Computed values

Compound, Symmetry, System, Method, Remark, Result, expt.
ReO3-type O3U, -, -, r2SCANh, -, computed lowest direct bandgap 3.03 eV; density 6.78 g cm⁻³, "density 6.67 g/cm³ (δ, X-ray); O3U (P21): band gap 2.17 eV (experimental value quoted from Idriss)"
Zr2N2Te, P-3m1, elements: metals, r2SCAN+rVV10, another defect is cheaper, lowest antisite pair formation energy 10.10 eV, -
AlNi2O6Rb, "R-3, #148", Co_Ni, "the study of a defect (r2SCAN, against HSE06's band edges)", -, "defect formation energy for a midgap Fermi level, minimized over the allowed atomic chemical potentials 0.65 eV", -
AlAsSe2Zn2, "C222, #21", -, r²SCAN, -, computed bandgap 1.87 eV, -
SrMg3Hf4O12, R3, -, r²SCAN, -, volume 12.1 Å^3/atom, -
Cu2NaSbSe4, "I-42m, #121", -, HSE, -, computed bandgap 1.15 eV, -
AlGa2InO6, "C2/m, #12", -, GGA-PBEsol, -, net magnetic moment μ 0.00 μB/atom, -
C, Immm, -, r2SCAN+rVV10, -, vacuum-level shift from one side of a freestanding layer to the other 0.00 eV, -
BaO, "F-43m, #216", -, r²SCAN, -, volume 26.0 Å^3/atom, -
O6Si2W, "C2/c, #15", -, r2SCAN+U, -, ΔEf -2.67 eV per atom, -
B4CsO6, "R-3c, #167", -, r²SCAN, -, elastic shear modulus 26 GPa; elastic modulus 66 GPa, -
AlCuLi2P2, "P-4m2, #115", "(112) slab, sites: 1", "RPA, on RPBE's structures", -, ΔE_ads of CO at the RPA level -0.33 eV, -
AlKNi2O6, "P6_3/m, #176", -, r2SCAN+U, -, volume 12.9 Å^3/atom, -
AlBaPt, "R-3m, #166", -, r2SCAN+rVV10, the magnetic order is undecided, maximum atomic magnetic moment μ_max 0.03 Bohr magnetons; saturation magnetization 0.03 T; spin polarization ratio at the Fermi energy (absolute value) 29 %, -
AlSe2Zn, "P-3m1, #164", -, r2SCAN+rVV10, -, volume 23.8 Å^3/atom, -
TaVO5, Pnma, -, r²SCAN, -, net magnetic moment μ 0.00 μB/atom, -